When Sr2SnO4 (I4/mmm) at ambient pressure is measured, the bulk modulus is 122 GPa (powder, synchrotron XRD in a diamond anvil cell). At the PBE level, K2NiF4-type strontium orthostannate [I4/mmm] (at 4 GPa) shows a bulk modulus B of 129 GPa.